First-principles data

Mn4Fe3Ni (space group P-4m2); PBEsol (remark: doubtful); a: 3.482 Å; unit-cell parameter c: 6.943 Å; ρ: 8.800 g/cc; mean nearest-neighbour (NN) spacing: 2.448 Å
V5Ru4Co (space group P4/mmm), under biaxial strain of -0.75% in the (001) plane; r2SCAN; a: 2.971 Å; unit-cell parameter c: 14.89 Å; ρ: 9.066 g/cc; mean nearest-neighbour (NN) spacing: 2.558 Å; minimum first-shell distance around Co: 2.518 Å; maximum first-shell bond length around cobalt: 2.971 Å
WMoAs2Br2 (space group P3m1), under biaxial strain of -2% in the (0001) plane; r²SCAN+D3(BJ); a: 3.214 Å; unit-cell parameter c: 13.31 Å; ρ: 8.218 g/cc; mean nearest-neighbour (NN) spacing: 2.556 Å; minimum first-shell distance around Mo: 2.543 Å; maximum first-shell bond length around molybdenum: 2.579 Å
V3W2 (space group C2/m); r2SCAN; a: 12.60 Å; lattice parameter b: 4.264 Å; unit-cell parameter c: 5.378 Å; ρ: 12.10 g/cc; mean nearest-neighbour (NN) spacing: 2.612 Å; angle β between the conventional lattice vectors a and c: 98.66 degrees
TiSnPt2S8 (space group P2/m); r²SCAN+rVV10; a: 6.191 Å; lattice parameter b: 3.540 Å; unit-cell parameter c: 11.00 Å; ρ: 5.601 g/cc; mean nearest-neighbour (NN) spacing: 2.429 Å; angle β between the conventional lattice vectors a and c: 90.28 degrees
C10H10F6IN2P (space group C2/m), under biaxial strain of -1.5% in the (100) plane; r²SCAN+D3(BJ); a: 13.76 Å; lattice parameter b: 6.480 Å; unit-cell parameter c: 8.037 Å; ρ: 2.065 g/cc; mean nearest-neighbour (NN) spacing: 1.262 Å; minimum first-shell distance around P: 1.617 Å; vs expt.: C10H10F6IN2P (C2/m): a = 13.683, b = 6.749, c = 8.405 Å (single crystal, 170 K, single-crystal X-ray diffraction, on the paper's own axes)
Au2InBi2 (space group P2_1/m), under biaxial strain of -1.6% in the (100) plane; PBEsol; a: 5.928 Å; lattice parameter b: 4.443 Å; unit-cell parameter c: 9.647 Å; ρ: 12.12 g/cc; mean nearest-neighbour (NN) spacing: 2.807 Å; minimum first-shell distance around Au: 2.757 Å
Ho2NdNiAl11 (space group Imm2); PBE; a: 4.148 Å; lattice parameter b: 12.34 Å; unit-cell parameter c: 11.30 Å
YV2Ru3 (space group P4/mmm), at 6 GPa; r2SCAN; a: 2.992 Å; unit-cell parameter c: 10.08 Å; ρ: 9.094 g/cc; mean nearest-neighbour (NN) spacing: 2.596 Å; minimum first-shell distance around Ru: 2.491 Å; maximum first-shell bond length around ruthenium: 2.992 Å
AlAsSiS (space group P3m1), +0.5% biaxial strain in the (0001) plane; HSE06+D3; a: 3.646 Å; unit-cell parameter c: 7.991 Å; ρ: 2.925 g/cc; mean nearest-neighbour (NN) spacing: 2.344 Å; minimum first-shell distance around Al: 2.317 Å; maximum first-shell bond length around aluminum: 2.425 Å
Al4Zr2C5 (space group R-3m), +1% [1-100] uniaxial strain; r2SCAN; a: 3.364 Å; unit-cell parameter c: 40.94 Å; ρ: 4.379 g/cc; mean nearest-neighbour (NN) spacing: 2.091 Å; minimum first-shell distance around Al: 1.935 Å; maximum first-shell bond length around aluminum: 2.155 Å
Li2MnCl4 (space group I-42m), +2.4% biaxial strain in the (001) plane; PBEsol; a: 5.672 Å; unit-cell parameter c: 10.34 Å; ρ: 2.104 g/cc; mean nearest-neighbour (NN) spacing: 2.342 Å; minimum first-shell distance around Li: 2.373 Å; maximum first-shell bond length around lithium: 2.373 Å
Pb2CdS3 (space group I4/mmm), under biaxial strain of +1% in the (110) plane; HSE06; a: 4.184 Å; unit-cell parameter c: 17.45 Å; ρ: 6.774 g/cc; mean nearest-neighbour (NN) spacing: 2.667 Å; minimum first-shell distance around S: 2.586 Å; maximum first-shell bond length around sulfur: 3.392 Å
MoRuIrO6 (space group P-3m1), pressure: 2 GPa; r2SCAN; a: 3.481 Å; unit-cell parameter c: 16.60 Å; ρ: 9.248 g/cc; mean nearest-neighbour (NN) spacing: 2.082 Å; minimum first-shell distance around Ru: 2.061 Å; maximum first-shell bond length around ruthenium: 2.124 Å
HfZr7C4N (space group R3m); r2SCAN; a: 6.627 Å; unit-cell parameter c: 16.13 Å; ρ: 7.141 g/cc; mean nearest-neighbour (NN) spacing: 2.286 Å
RhCo3Ni2Al6 (space group I4/mmm); PBEsol; a: 4.060 Å; unit-cell parameter c: 17.15 Å; ρ: 6.566 g/cc; mean nearest-neighbour (NN) spacing: 2.467 Å